Calculated properties

crystal, space group, system, theory, remark, result, observed
Ga4SbAs2P, P-42m, -, PET-OMAD-S+D3(BJ) (machine-learned potential), -, elastic constant C44 49.38 GPa; ν_H 0.267; Vickers hardness (empirical model) 5.656 GPa; longitudinal wave speed c_L in a polycrystal 4.703 km s⁻¹; S-wave velocity of the polycrystalline material 2.651 km s⁻¹; Debye temperature from elastic constants 310.3 K, -
CsCl-type AgMg, -, -, GGA-PBEsol, -, cell volume per atom 17.7 Å³ per atom, volume = 18.16 Å³/atom (diffraction)
TiMoN₂, "P4/mmm, #123", -, PET-OMat-S (machine-learned potential), -, elastic constant C44 40.75 GPa; ν_H 0.364; longitudinal wave speed c_L in a polycrystal 7.353 km s⁻¹; S-wave velocity of the polycrystalline material 3.395 km s⁻¹; Debye temperature from elastic constants 531.1 K, -
Sb₃B₅N₈, "P3m1, #156", -, revTPSS, -, calculated band gap 0.00 eV, -
SnHfSe₂Te₂, "P6̄m2, #187", at a pressure of 3 GPa, GGA-PBEsol, -, calculated band gap 0.00 eV, -
InAlN2, P3m1, -, PET-OMat-S (machine-learned potential), -, bulk modulus B_0 148 GPa, -
ZrReS3Te, P3m1, "+2.4% biaxial strain in the (0001) plane, other dimensions held", r²SCAN, -, D(E) averaged from about 0.2 eV below to about 0.2 eV above E_F 0.629 states/eV per atom, -
Mo₃TiS₆Se₂, -, "2D sheet, +1% in-plane biaxial strain", GGA-PBE, doubtful, E_vac − E_VBM 5.82 eV, -